With r2SCAN+rVV10, we obtain for cadmium zinc selenide (Cd4ZnSe5) (space group R3m, #160) a ρ of 5.56 g/cc, a formation energy with respect to competing phases of 18 meV/atom and a cohesion energy of 2.78 eV atom⁻¹.
Calculations on a (010) slab of barium cuprate (space group Cmcm, #63) with r2SCAN meta-GGA yield a specific surface energy of 0.54 J/m^2.
Calculations on AlCuP2S6 (space group P21/c, #14) with r2SCAN meta-GGA yield a ρ of 2.76 g/cc, a formation energy with respect to competing phases of -4 meV/atom and a cohesion energy of 3.75 eV atom⁻¹.
With r2SCAN meta-GGA, we obtain for a (010) slab of intermetallic MnRu6Al5 (space group Cmmm, #65) a non-dissociative H2O adsorption energy with the r2SCAN functional of -0.51 eV.
Calculations on SnZn2SiP4 (space group I-4, #82) with r2SCAN meta-GGA yield a modulus of rigidity of 50 GPa and an elastic modulus (E) of 125 GPa.
Calculations on a H interstitial in Sc2TeS2 (space group Immm, #71) with r2SCAN+rVV10, against HSE06's band edges yield a deepest defect level measured from the nearest band edge of 0.29 eV, a donor energy level below the bottom of the conduction band of 0.29 eV, an energy of the defect's acceptor level (E_VBM = 0) of 1.24 eV and a formation energy of H_i⁺ at the VBM of 0.46 eV.
Calculations on calcium perrhenate (space group P-3m1, #164) with r2SCAN+rVV10 yield an E_form of -2.16 eV atom⁻¹.
Calculations on orthorhombic silicon(IV) selenide (space group Ibam, #72) with r2SCAN+D4 yield a volume per atom of 28.4 Å^3/atom. Measurements on it find a volume of 28.25 Å³/atom (diffraction).
Calculations on lanthanum tantalum nitride (La3Ta2N6) (space group I4/mmm, #139) with r2SCAN meta-GGA yield an E_form of -1.65 eV atom⁻¹.
With r2SCAN meta-GGA, we obtain for Ba24AuMo7O48 (space group P-1) a maximum local magnetic moment of 0.12 μB and a magnetic polarization J of 0.01 T.
With r2SCAN meta-GGA, we obtain for intermetallic Zr4PtCu (space group I422, #97) a total magnetic moment per atom of 0.00 Bohr magnetons per atom.
Calculations on cerium copper antimonide (CeCuSb2) (space group P4/nmm, #129) with r2SCAN meta-GGA yield a ρ of 7.65 g/cc, a formation energy with respect to competing phases of -10 meV/atom, a cohesion energy of 4.02 eV atom⁻¹ and a N(EF) of 0.48 per eV per atom.